Calculated properties

MACE-MPA-0 (machine-learned potential) run on Co9Pd5 (P3m1, No. 156) finished: C44 = 61.35 GPa
LDA run on CoNiB2 (Amm2), (010) surface, 7.3 Å film finished: electronic density of states near the Fermi level (within about 0.2 eV) = 0.615 states/eV per atom
PBE run on cubic BaSnO3 finished: bulk elastic modulus = 134 GPa; vs experiment: bulk modulus = 178 GPa (cubic perovskite, powder, high-pressure x-ray diffraction)
rSCAN run on BaSi (Cmcm, No. 63) (remark: doubtful) finished: average Fermi velocity = 2.426 10⁵ m/s
r²SCAN+D4 run on Sb3GaSeS3Te2 (Cm, No. 8), isolated sheet, 1 ML (remark: doubtful) finished: valence band maximum below the vacuum level = 5.77 eV
PBE+D3(BJ) run on NbWS4 (R3m), neutral W vacancy, 24-atom cell finished: electronic density of states near the Fermi level (within about 0.4 eV) = 0.650 states/eV per atom
PET-OMAD-S (machine-learned potential) run on PdAuCu2Sn2 (I4mm) finished: bulk elastic modulus = 113 GPa
CHGNet 0.3.0 (machine-learned potential) run on VTaMoNbO8 (Cmm2, No. 35) finished: bulk elastic modulus = 145 GPa
MACE-MPA-0 (machine-learned potential) run on Pd2Pt2SiGe3 (Pm, No. 6) finished: mean atomic volume = 16.2 Å3/atom
PBEsol run on BaZrP2O8 (P-3m1, No. 164), Si replacing P, on 1 of 6 sublattice sites finished: cell parameter a = 5.310 Å, c = 7.431 Å, mean dopant-site bond length (CN = 4) = 1.627 Å, change in cell volume per atom = 0.485 %
PBE+D3(BJ) run on Ga12SbTe8Se3 (P3), far pair (remark: doubtful) finished: net spin magnetization integrated over the cell = 0.249 Bohr magnetons, largest single-site spin moment (m_max) = 0.022 Bohr magnetons, defect pairing energy (negative when pairing is favourable) = 0.158 eV
r2SCAN run on Hf2InC MAX phase (P63/mmc), neutral Hf-on-In antisite, 32-atom cell finished: average outward displacement of the defect's nearest neighbors = 0.004 Å, max. displacement of host atoms = 0.053 Å
MACE-MPA-0 (machine-learned potential) run on Li8SeS3 (Pm-3m, No. 221) finished: transverse wave speed cT in a polycrystalline solid = 3.916 km s⁻¹, Debye temperature from elastic constants = 505.7 K
revPBE run on Hf3SeS5 (P31m, No. 157) finished: effective mass of electrons = 0.55 m_0
HSE06@PBE run on HgO (P3221, No. 154), neutral interstitial O, -0.75% biaxial strain in the (0001) plane, 24-atom supercell finished: calculated widest gap in the density of states around EF = 1.952 eV, calculated gap between the highest occupied and lowest unoccupied levels = 1.952 eV; vs experiment: undoped HgO (Pnma): band gap = 2.19 eV (powder, photoconductivity)
PBE run on PdNiSi2 (Pmc21, No. 26), (010) slab, 17.5-Å-thick slab finished: work function Φ = 4.28 eV
optB88-vdW run on TiSSe (P63mc, No. 186), isolated sheet, 4 layers thick finished: cleaving energy = 0.38 J m-2
optB86b-vdW run on HfTi7Si8 (Pm, No. 6) finished: electronic density of states near the Fermi level (within about 0.4 eV) = 0.407 states/eV per atom
SevenNet-l3i5 (machine-learned potential) run on L10 NiFe, (110) slab, 3.5-Å-thick slab finished: surface energy σ = 1.65 J m-2
HSE06@PBE run on InGaSe2 (P63mc, No. 186) finished: calculated lowest direct bandgap = 1.081 eV
r2SCAN run on Cd4I3Br3Cl2, isolated sheet (remark: doubtful) finished: electron affinity = 3.61 eV
HSE06@PBE run on wurtzite BeO (P63mc) finished: calculated lowest direct bandgap = 9.522 eV; vs experiment: band gap = 10.6 eV
PBE run on NaMnH4 (Cmmm, No. 65), (010) slab, 10.2-Å-thick slab finished: work function Φ = 4.48 eV
PET-OMAD-S (machine-learned potential) run on PdAuSn8 (C222, No. 21) finished: modulus of rigidity (Hill average) = 12.36 GPa, Hill-averaged Young's modulus = 34.75 GPa, highest Γ-point phonon frequency of the simulation cell = 157.4 cm-1, mixing enthalpy with respect to Ccce AuSn4 and Ccce PdSn4 = -1.325 meV/atom
PBE run on Ir, (001) slab, 3.8-Å-thick slab (remark: doubtful: it includes the strain energy of another functional's geometry) finished: surface energy σ = 2.84 J m-2
LDA run on ilmenite-type MgSnO3 (R-3), (11-20) surface, 7.9 Å film finished: valence band maximum below the vacuum level = 7.10 eV
r²SCAN+D4 run on Sb2S3 (R-3m, No. 166), isolated sheet, 2 layers thick finished: electron affinity = 5.05 eV
MACE-MPA-0 (machine-learned potential) run on alpha-cristobalite SiO2, neutral interstitial Cu atom, 24-atom simulation cell, O-rich chemical potentials finished: energy of formation = 3.06 eV
AM05 run on CoNiGeSi (Pmc21, No. 26), (010) slab, 5.9-Å-thick slab (remark: doubtful: it includes the strain energy of another functional's geometry) finished: surface energy σ = 2.33 J m-2
PBE run on 2H-WSSe, isolated sheet, 2 layers thick (remark: doubtful) finished: electron affinity = 3.33 eV
PBEsol run on diamond (C), substitutional B dopant, on 1 of 54 sublattice sites (remark: doubtful) finished: net spin magnetization integrated over the cell = 0.277 Bohr magnetons, largest single-site spin moment (m_max) = 0.018 Bohr magnetons
MACE-MPA-0 (machine-learned potential) run on GaAlB4N6 (P3m1, No. 156) finished: modulus of rigidity (Hill average) = 152.2 GPa, Hill-averaged Young's modulus = 382.8 GPa, C11 = 488.9 GPa, C12 = 157.9 GPa, C13 = 95.10 GPa, C33 = 707.8 GPa